Task: estimate the HSE06 hybrid DFT result for C54 titanium disilicide.
Answer: calculated band-gap energy 0.00 eV
Measurements on it find a band gap of 0 eV (face-centred orthorhombic, a metal, no gap).

Q: What does HSE06 hybrid DFT give for germanium monosulfide in No. 166?
A: The calculated band-gap energy is 0.48 eV.
Experimentally, GeS (Pnma) has a band gap of 1.8 eV (300 K).

Task: estimate the r2SCAN meta-GGA result for silicon carbide in No. 220.
Answer: calculated band-gap energy 0.85 eV
Experiment gives SiC (6H, P63mc) a band gap of 3.0 eV (UV-Vis-NIR transmission).

Task: estimate the G0W0 with spin-orbit coupling result for MgHgTe2 in No. 122.
Answer: calculated band-gap energy 1.68 eV

Q: What does DD-RSH-CAM give for LiCaP in No. 62?
A: The calculated band-gap energy is 2.27 eV.

Q: What does HSE06 hybrid DFT give for K2PaCl6 in No. 14?
A: The calculated band-gap energy is 3.45 eV.

Task: estimate the HSE06 hybrid DFT result for Sr8Zn4Ta3SbO20F4 in No. 1.
Answer: calculated band-gap energy 4.90 eV

Q: What does HSE06 hybrid DFT give for hexagonal gallium telluride in No. 194?
A: The calculated band-gap energy is 1.35 eV.
Measurements on GaTe (P63/mmc) find a smallest direct gap of 1.45 eV (film, optical transmission).

Q: What does r²SCAN+rVV10 give for In31NbSe32 in No. 160?
A: The calculated band-gap energy is 0.55 eV.

Task: estimate the an optimally tuned hybrid with spin-orbit coupling result for Li4CdGe2Te2Se5 in No. 9.
Answer: calculated band-gap energy 2.91 eV

Task: estimate the HSE06 hybrid DFT result for Al2SnSi2O8 in No. 147.
Answer: calculated band-gap energy 4.97 eV

Q: What does HSEsol give for CsPrS2 in No. 194 (remark: 4f levels left out)?
A: The calculated band-gap energy is 2.98 eV.

Task: estimate the HSE06+D3 result for hafnium dichloride in No. 194.
Answer: calculated band-gap energy 1.33 eV

Task: estimate the QSGW result for ZnGa2Se2S2 in P-42m.
Answer: calculated band-gap energy 3.39 eV

Q: What does an optimally tuned hybrid with spin-orbit coupling give for BaAu2O4 in No. 88?
A: The calculated band-gap energy is 3.11 eV.

Task: estimate the HSE06 hybrid DFT result for Cs2InAsTe in No. 57.
Answer: calculated band-gap energy 1.92 eV

Task: estimate the HSEsol result for Ca2La2NiO7 in No. 7.
Answer: calculated band-gap energy 3.14 eV

Task: estimate the r²SCAN+rVV10 result for SnGe9 in No. 4.
Answer: calculated band-gap energy 0.07 eV
In the lab, Ge0.9Sn0.1 (alloy, Fd-3m) shows a smallest direct gap of 0.53 eV (film, 59 nm, 82 K, photovoltage spectroscopy).

Task: estimate the HSE06 hybrid DFT result for Cs2TeSe3 in No. 198.
Answer: calculated band-gap energy 2.09 eV

Q: What does r2SCAN meta-GGA give for aluminum tantalate in No. 13?
A: The calculated band-gap energy is 4.23 eV.

Q: What does HSE06 hybrid DFT give for RbSr3Cu11CoO16 in No. 8?
A: The calculated band-gap energy is 1.65 eV.

Q: What does HSE06 hybrid DFT give for cubic arsenic trioxide?
A: The calculated band-gap energy is 5.39 eV.
Measurements on As4O6 (Fd-3m) find a band gap of 4.0 eV (senarmontite type).

Task: estimate the HSE06 hybrid DFT result for Zr8W16O63Te in No. 146.
Answer: calculated band-gap energy 2.79 eV

Task: estimate the DD-r²SCANH result for AlSiCN in No. 31.
Answer: calculated band-gap energy 2.92 eV